| Formula | Space group | Case | Theory | Remark | Result | experiment |
|---|---|---|---|---|---|---|
| BaBi$_{2}$O$_{6}$ | P$\bar{3}$1m, No. 162 | - | r2SCAN+rVV10 | - | volume 17.2 Å³ per atom | - |
| MgBeTe$_{2}$ | I$\bar{4}$2d, No. 122 | - | QSGW | - | least direct gap by QSGW 3.91 eV | - |
| C15 TaV2 | Fd-3m | (311) surface | DFT-LDA | - | work function 4.30 eV | - |
| monoclinic wolframite scandium niobate | - | (010) surface | r2SCAN+rVV10 | - | semilocal electron affinity 3.37 eV; semilocal ionisation energy 7.36 eV | - |
| Zr$_{4}$MnCu | I422, No. 97 | (312) surface | r2SCAN meta-GGA | - | surface energy 1.74 J/m² | - |
| 2H-molybdenum ditelluride | P6$_{3}$/mmc, No. 194 | NSP calculation | r2SCAN meta-GGA | - | calculated least direct gap 1.06 eV | MoTe2 (P63/mmc): smallest direct gap 1.03 eV (room-temperature photoluminescence) |
| Nb$_{3}$Co$_{3}$C | Fd$\bar{3}$m, No. 227 | - | GGA-PBEsol | - | net moment 0.18 μB per atom | - |
| Sr$_{3}$Zr$_{4}$Ge(AsO$_{4}$)$_{8}$ | Cm, No. 8 | - | r2SCANh | - | net moment 0.00 μB per atom | - |
| LiHf3N4 | Pm-3m | (110) surface | r2SCAN meta-GGA | - | work function 2.80 eV | - |
| Nd$_{5}$Se$_{4}$ | R$\bar{3}$m, No. 166 | - | r2SCAN meta-GGA | 4f moments left out; the magnetic order is undecided | net moment 0.08 μB per atom | - |
| Ac$_{2}$SnI$_{2}$ | R$\bar{3}$m, No. 166 | - | the RPA on parting layers (on PBEsol's orbitals, with r2SCAN+rVV10's spacing and relaxation) | - | exfoliation energy by the RPA 8.3 meV/Å² | - |
| Ta$_{2}$GeC | P6$_{3}$/mmc, No. 194 | - | r2SCAN meta-GGA | - | bulk modulus 225 GPa | - |
| RbLaMnWO$_{6}$ | P2$_{1}$, No. 4 | - | r2SCAN+U | - | volume 13.3 Å³ per atom | - |
| YCoGe | Pnma, No. 62 | - | r2SCAN meta-GGA | - | density 6.83 g/cm³; energy above competing phases 25 meV/atom; cohesive energy 4.87 eV/atom; states at Fermi level 0.46 per eV per atom | - |
| Ti5Bi4 | I4/m | - | r2SCAN meta-GGA | - | calculated band gap 0.00 eV | - |
| Al$_{2}$SiTe | I$\bar{4}$2d, No. 122 | - | HSE06+D3 | - | calculated band gap 1.51 eV | - |
| InGaBr$_{4}$ | P2/c, No. 13 | - | HSE06 with spin-orbit coupling where it matters, at 300 K | - | density-of-states mass of the holes in HSE06 2.04 mₑ | - |
| HfTaC | Pnma, No. 62 | C$_{i}$ | r2SCAN meta-GGA | - | binding energy of one added C atom 1.33 eV; volume that one added C atom takes up 2.7 Å³; change of the cell's net moment with one C atom added 0.00 μB | - |
| BaPd$_{3}$Au$_{2}$ | P6/mmm, No. 191 | - | r2SCAN meta-GGA | - | density 11.47 g/cm³; energy above competing phases -10 meV/atom; cohesive energy 4.06 eV/atom; states at Fermi level 0.51 per eV per atom | - |
| CsTaSBr$_{4}$ | C2, No. 5 | (100) surface | band alignment (HSE06, as a correction to r2SCAN+rVV10) | - | limiting barrier from rutile TiO2 by HSE06 -0.94 eV; barrier for holes from rutile TiO2 by HSE06 -0.94 eV; barrier for electrons from rutile TiO2 by HSE06 at the most stable face 0.58 eV | - |
| LiSc36In18N18 | P-6m2 | no spin | r2SCAN meta-GGA | - | energy of formation -1.30 eV per atom | - |
| Cs$_{4}$SrSn$_{3}$Se$_{9}$ | R3, No. 146 | neutral Vac$_{Se}$, Se-rich conditions | r2SCAN+rVV10 | - | defect formation energy 1.38 eV | - |
| HfTa3N6 | Ia-3 | - | r2SCAN meta-GGA | - | bulk modulus 280 GPa | - |
| NaSrSb | Pnma, No. 62 | - | r2SCAN meta-GGA | - | shear modulus 22 GPa; Young's modulus 53 GPa | - |